## Si2C2H3Cl5 (space group P-1)
r2SCAN+rVV10 results
volume: 18 Å³ per atom
measured: volume = 18.94 Å³/atom (293 K, diffraction)

## RbNaCeBr6 (space group P-31c)
r2SCAN+rVV10 results
volume: 37 Å³ per atom

## La2Co2Si2C (space group C2/m)
DFT (r2SCAN) results
volume: 18 Å³ per atom

## LaAgSi2 (space group P21/m)
DFT (r2SCAN) results
volume: 21 Å³ per atom

## orthorhombic BaCoN (space group Pnma, No. 62)
DFT (r2SCAN) results
volume: 21 Å³ per atom

## orthorhombic BaTeSe (space group Amm2, No. 38)
r2SCAN+rVV10 results
volume: 34 Å³ per atom

## NaTlSbBr6 (space group P312)
r2SCAN+rVV10 results
volume: 34 Å³ per atom

## monoclinic TbHo2TmN4 (space group P2/m, No. 10)
DFT (r2SCAN) results
volume: 14 Å³ per atom

## orthorhombic BaRh2Ga3 (space group Cmcm, No. 63)
DFT (r2SCAN) results
volume: 19 Å³ per atom

## tetragonal Ba2Al7Si (space group P-4m2, No. 115)
DFT (r2SCAN) results
volume: 23 Å³ per atom

## monoclinic Sr2NiAs2 (space group C2/m, No. 12)
DFT (r2SCAN) results
volume: 24 Å³ per atom

## monoclinic Y4Mo2Al3C3 (space group C2/c, No. 15)
DFT (r2SCAN) results
volume: 18 Å³ per atom